Computed values

Crystal & Space group & System & Theory & Remark & Result & measured \\
\hline
1T-NbSe2 & P-3m1 & -3% biaxial strain in the (0001) plane & r2SCAN+rVV10 & - & atomic volume 21.1 Å^3/atom & unstrained NbSe2 (P-6m2): volume = 22.24 Å³/atom (diffraction) \\
delafossite AuAlO2 & R-3m & at a pressure of 3 GPa & PBE & - & atomic volume 11.1 Å^3/atom & - \\
WMoSe3Te & P3m1 & (0001) plane strained biaxially by -3.6%, remaining dimensions unchanged & r2SCAN+D3(BJ) & - & harmonic average of the effective mass of holes over crystal directions 2.202 m_e; strain energy 41.87 meV/atom; average in-plane normal stress (+ tensile, − compressive) -9.167 GPa & - \\
Ru3Si2 & P-6m2 & - & LDA & - & atomic volume 14.2 Å^3/atom & - \\
InBiF4 & Cmmm & - & RPBE & - & electron effective mass m* 0.72 m_e & - \\
FeMnB & Fmmm & - & PBE & - & D_calc 7.492 g/cm³; mean nearest-neighbour (NN) spacing 2.143 angstrom; length of lattice vector a 4.205 angstrom; b lattice parameter 7.140 angstrom; average nearest-neighbor distance at the 15-coordinate Mn site 2.489 angstrom & - \\
SnSi2O6 & C2 & +2.4% biaxial strain in the (010) plane, other dimensions held & rigid-ion Morse (force field) & doubtful: it relaxed to a cell whose proportions differ from the given one's by over 8% & strain energy 3.962 meV/atom; average in-plane normal stress (+ tensile, − compressive) 1.872 GPa & - \\
InAlO3 & C2/m & - & HSE06@PBE & - & calculated VBM–CBM gap 3.81 eV & - \\